Computed values

Compound, Space group, Case, lab value, Method, Remark, Energy of formation [eV per atom]
NaLaSn2O6, "Pmm2, no. 25", -, -, LAK, doubtful: it includes the strain energy of another functional's geometry, -2.44
Zn3InScO6, "R3m, no. 160", -, -, SCAN, doubtful: it includes the strain energy of another functional's geometry, -2.12
InVC2, P3m1, P3m1 order with 40% unlike pairs, -, DFT (PBE), doubtful: a label or description may not fit the structure that was computed, 0.65
PbSi5C6, "P31m, no. 157", -, -, DFT (PBEsol), -, 0.11
Al4TeSe2S, P3m1, -, -, PBE+D3, -, -0.64
IrPt3Si4, "Pm, no. 6", -, -, PET-OMat-S (machine-learned potential), -, -0.71
Sb2AlAs3, "P3m1, no. 156", -, -, PBE+D3, doubtful: it relaxed to a cell whose proportions differ from the given one's by over 8%, 0.02
TiSnS4, Imma, -, -, DFT (PBE), -, -0.76
cubic perovskite magnesium metastannate, -, -, -, DFT-LDA, -, -1.74
Al4SbP3, P-43m, -, -, DFT (PBEsol), -, -0.40
YAgOSe, R3m, -, -, DFT (PBEsol), -, -1.66
HgSbNI2, "Amm2, no. 38", -, -, DFT-LDA, -, 0.22
VPtSSe3, "P3m1, no. 156", -, -, r2SCAN+D3(BJ)-ATM, doubtful: it includes the strain energy of another functional's geometry, -0.66
GaScO3, "I4/mcm, no. 140", -, -, r2SCAN meta-GGA, -, -2.12
Cr2WVN4, "P3m1, no. 156", -, -, MACE-MPA-0 (machine-learned potential), -, -0.56
ordered Sn2.25Si0.75O4, "C222, no. 21", -, -, PW91, doubtful: it includes the strain energy of another functional's geometry, -1.77
Ta3SbS10, "P4mm, no. 99", -, -, DFT (PBEsol), doubtful: it includes the strain energy of another functional's geometry, -0.27
Mn6ZnGeC2, "P4/mmm, no. 123", -, -, AM05, doubtful: it includes the strain energy of another functional's geometry, -0.10
SiGe, P63/mmc, -, -, SCAN, -, 0.44
zincblende chromium antimonide, "F-43m, no. 216", -, "CrSb (P63/mmc): formation enthalpy = -5.999 kJ/mol (powder, 298 K, high-temperature direct synthesis calorimetry)", DFT (PBEsol), -, 0.77
AgCuSn2, "Pmm2, no. 25", -, -, LAK, doubtful: it includes the strain energy of another functional's geometry, 0.36
NbW2, "P-3m1, no. 164", -, -, PET-OMat-S (machine-learned potential), -, -0.05
ZrSnO4, "C2, no. 5", -, -, DFT (PBE), -, -2.17
Pb4SnSeTe4, "Imm2, no. 44", -, -, PET-OMat-S (machine-learned potential), -, -0.41